formula  space group  system  theory  remark  result  measured
C17H13F3O5S  P-1  -  PBEsol+D3(BJ)  -  hole eff. mass (directional harmonic avg.) 2.177 m₀  -
KCsI2O6  Pm  +1.5% biaxial strain in the (001) plane, other dimensions held  r²SCAN  -  electron band mass 0.61 m₀  -
ordered Si0.3Ge0.7  I-4m2  +2.4% uniaxial strain along [100]  PET-OMAD-S (machine-learned potential)  -  atomic volume 22.1 Å³ per atom  -
SnSi5  C222  -  r²SCAN  -  atomic volume 22.2 Å³ per atom  -
Mg3Be2Se2Te3  R3m  +1% biaxial strain in the (0001) plane  r²SCAN+rVV10  -  hole eff. mass (directional harmonic avg.) 0.495 m₀; strain energy per atom 1.406 meV/atom; ⟨σ_∥⟩ (tension positive) 0.882 GPa  -
Zn3Mg2S2Se3  Imm2  -  PET-OMat-S (machine-learned potential)  -  atomic volume 23.4 Å³ per atom  -
HgNa4P2  R-3m  -  HSE06@PBE  -  computed bandgap 1.60 eV  -
ZnPt2Sc  P4/mmm  -  HSE  doubtful  mean carrier speed at the Fermi energy 10.35 10⁵ m/s  -
nickel germanate (Ni2GeO4)  Fd-3m  +3% uniaxial strain along [110]  vdW-DF2  -  atomic volume 11.0 Å³ per atom  -
NaKSe  P4/nmm  -  CAM-B3LYP  -  computed bandgap 5.70 eV  -
Li2ZnSnS4  Pc  -  GGA-PBEsol  -  hole eff. mass (directional harmonic avg.) 0.718 m₀  -
TaMn2B  Cmcm  -  LDA  doubtful: it includes the strain energy of another functional's geometry  E_form -0.50 eV per atom  -
VAu2  Cmcm  -  LDA  -  DOS near E_F (about ±0.4 eV) 0.942 states/eV per atom; largest local magnetic moment (spin contribution) 1.883 Bohr magnetons  -
ScZr2As  Cmcm  -  HSE  -  computed bandgap 0.00 eV  -
Al4FeSc2Ge2  I4/mmm  -  r²SCAN  -  atomic volume 16.9 Å³ per atom  -
Ag2PtTi  P21/m  -  r²SCAN  -  E_form -0.35 eV per atom  -
HfZrIr2Co2Cd2  P-4m2  -  PBEsol+SOC  -  computed bandgap 0.00 eV  -
chlorothiazide form I (C7H6ClN3O4S2)  -  +1% biaxial strain in the (001) plane  r²SCAN+D3(BJ)-ATM  doubtful  hole eff. mass (directional harmonic avg.) 5.857 m₀  -
Au4Ge  I4/m  on the lattice of Au4Sn  BEEF-vdW  -  computed bandgap 0.00 eV  -
Sc4La2Sb2S  Cm  -  MACE-MPA-0 (machine-learned potential)  -  frequency of the lowest Γ-point optical mode (negative values denote imaginary frequencies) 57.91 1/cm  -
ordered Cd0.4Mg0.6Se  I-4m2  -  GW (G0W0 from HSE06)  -  computed bandgap 3.01 eV  -
Al4N2AsSb  Pmm2  -2% biaxial strain in the (100) plane  PET-OMAD-S (machine-learned potential)  doubtful: it relaxed to a cell whose proportions differ from the given one's by over 8%  strain energy per atom 3.704 meV/atom; ⟨σ_∥⟩ (tension positive) -1.784 GPa  -
ordered ZnS0.25Se0.75  Pmm2  -  r²SCAN  -  electron band mass 0.14 m₀  -
MgGe2ZnO4  Pmm2  -  r²SCAN+rVV10  doubtful: it includes the strain energy of another functional's geometry  E_form -1.47 eV per atom  -
AlN  Fm-3m  -0.75% uniaxial strain along [001]  rVV10  -  computed bandgap 4.14 eV  unstrained AlN (wurtzite, P63mc): band gap = 6.23 eV (direct)
MgSr3Ba4Ge4  Pm  -  MGGAC  -  hole eff. mass (directional harmonic avg.) 0.756 m₀  -
Zn4HgS2Se3  R3m  -0.8% biaxial strain in the (10-10) plane  HSE  -  lattice parameter along the a axis 4.032 Å; cell parameter along the c axis 48.96 Å; ρ 5.556 g/cm³; average nearest-neighbor distance 2.411 Å; minimum first-shell distance around Zn 2.331 Å; d_max from Zn to its first coordination shell 2.466 Å  -
Ag5Cr  C2/m  -  SevenNet-0 (machine-learned potential)  -  E_form 0.16 eV per atom  -
CB4Cl6O  R3m  +3% shear strain between [0001] and [11-20]  rMS-RPBEl  doubtful  hole eff. mass (directional harmonic avg.) 4.781 m₀  -
Zn4Mg2Se5S  P1  -  r²SCAN  -  electron band mass 0.16 m₀  -
CoMo5Ti2  Pmmm  -  GGA-PBEsol  -  DOS near E_F (about ±0.2 eV) 0.784 states/eV per atom; spin polarization near the Fermi level 10.60 %; largest local magnetic moment (spin contribution) 0.852 Bohr magnetons  -
alpha-NiMoO4  C2/m  +2.4% biaxial strain in the (100) plane  GGA-PBEsol  -  largest local magnetic moment (spin contribution) 1.526 Bohr magnetons; strain energy per atom 9.271 meV/atom; ⟨σ_∥⟩ (tension positive) 5.098 GPa  unstrained NiMoO4 (C2/m): ordered moment = 1.62 μB (for Ni, 1.5 K, neutron powder diffraction)